Simulation summary

Formula & Symmetry & System & Method & Remark & Result & expt. \\
\hline
Mg3BN3 & P4/mmm & - & optB88-vdW & - & elastic constant C33 260.6 GPa; elastic constant C44 28.09 GPa; Poisson's ratio (Hill average) 0.286; longitudinal speed of sound in a polycrystal 8.249 km/s; transverse speed of sound in a polycrystal 4.514 km/s; elastic Debye temperature 673.9 K & - \\
Ca2AlGaO5 & Cm & - & SevenNet-l3i5 (machine-learned potential) & - & bulk modulus 123 GPa & - \\
BaWO4 & P21/m & - & DFT (PBEsol) & - & lowest optical phonon at the zone centre (negative if imaginary) -56.73 cm⁻¹ & - \\
Sr2Cu2HgO2Se2 & I4/mmm & - & MACE-MPA-0 (machine-learned potential) & without LO-TO splitting & top optical phonon 566 cm-1 & - \\
Hf4ZrCu & P4/mmm & - & DFT (PBEsol) & - & phonon-limited resistivity at 300 K 57.3 μΩ cm & - \\
ordered Sn0.5Ge0.5As & I-42d & - & DFT (LDA) & - & density of states within about 0.4 eV of the Fermi level 0.342 states/eV per atom; highest zone-centre vibration of the computed cell 249.6 cm⁻¹ & - \\
K2NiF4-type Ba2ZrO4 & - & +1% uniaxial strain along [100] & DFT (PBEsol) & - & energy relative to the unstrained cell 0.919 meV/atom; uniaxial stress, positive in tension 1.941 GPa & - \\
Pt8NiPd & P4/m & -0.8% biaxial strain in the (001) plane & hybrid DFT (HSE06) & doubtful & energy relative to the unstrained cell 1.776 meV/atom; mean in-plane stress, positive in tension -2.402 GPa & - \\
VCu2Zn & P4/mmm & - & DFT (LDA) & - & density of states within about 0.2 eV of the Fermi level 0.711 states/eV per atom; mean Fermi velocity 4.326 10⁵ m/s & - \\
Sr2Au2ZnSi5 & Amm2 & +1% uniaxial strain along [100] & r2SCAN+SOC & - & density of states within about 0.2 eV of the Fermi level 0.343 states/eV per atom; energy relative to the unstrained cell 0.406 meV/atom; uniaxial stress, positive in tension 0.749 GPa & - \\
Ca2N2H & C2/c & - & hybrid DFT (HSE06) & - & energy of formation -0.53 eV/atom & - \\
MoSnPb & Ima2 & - & hybrid DFT (HSE06) & - & volume 21.3 Å³/atom & - \\
cinnabar (HgS) & P3221 & -1.5% biaxial strain in the (10-10) plane & r2SCAN+D3(BJ) & - & volume 23.7 Å³/atom & unstrained HgS (P3221): volume = 23.55 Å³/atom (diffraction) \\
ordered ZnTe0.25Se0.75 & Pm-3m & - & DFT (r2SCAN) & - & density of states within about 0.2 eV of the Fermi level 0.332 states/eV per atom & - \\
AlNiPt2 & P4/mmm & - & PET-OMat-S (machine-learned potential) & - & volume 13.8 Å³/atom & - \\
NbW & Cmmm & - & PET-OMat-S (machine-learned potential) & - & volume 17.1 Å³/atom & - \\
Ge2O3 & R-3 & - & rVV10 & - & hole mass (harmonic mean over directions) 1.003 m_e; shear modulus (Hill average) 26.38 GPa; Young's modulus (Hill average) 67.12 GPa; elastic constant C11 198.2 GPa; elastic constant C12 66.10 GPa & - \\
CoRh2Pt & I-4m2 & - & DFT (PBEsol) & - & energy of formation 0.00 eV/atom & - \\
NbTi3Sb2P2 & P3m1 & - & DFT (r2SCAN) & - & energy of formation -0.94 eV/atom & - \\
Ti4Ta3VMn2 & Amm2 & - & DFT (r2SCAN) & - & bulk modulus 171 GPa & - \\
Al4CN2O & I-42m & at 9 GPa & DFT (PBEsol) & without LO-TO splitting & top optical phonon 860 cm-1 & - \\
rutile GeO2 & P42/mnm & - & PBEsol+U & - & calculated band gap 1.57 eV & band gap = 4.6 eV (rutile) \\
Ca4PbO5 & I4/m & - & DFT (r2SCAN) & - & mean electron mass 0.98 m_e & - \\
MgAg2SnSe4 & I-42m & +1% biaxial strain in the (100) plane, other dimensions held & hybrid DFT (HSE06) & without LO-TO splitting & top optical phonon 271 cm-1 & - \\